Computed values

Within mBEEF, cubic Laves phase YCo2 (Fd-3m) is found to have a density of states within about 0.2 eV of the Fermi level of 0.740 states/eV per atom, a spin polarisation near the Fermi level of -48.16 % and a largest spin moment on one atom of 1.219 μB.
Within GGA-PBEsol, ClNU (P4/nmm, tetragonal) (+3% uniaxial deformation along [001]) is found to have a volume of 17 Å³/atom. Experimentally, unstrained ClNU (P4/nmm) has a volume of 17.97 Å³/atom (diffraction).
Within optB88-vdW, MoPd intermetallic (R3̄m, rhombohedral) (remark: doubtful: it includes the strain energy of another functional's geometry) is found to have a formation energy of 0.1 eV/atom.
Ag₃Rh₃Co₆Al₄ intermetallic (Cm, monoclinic) was studied in GGA-PBEsol, where its formation energy equals -0.1 eV/atom.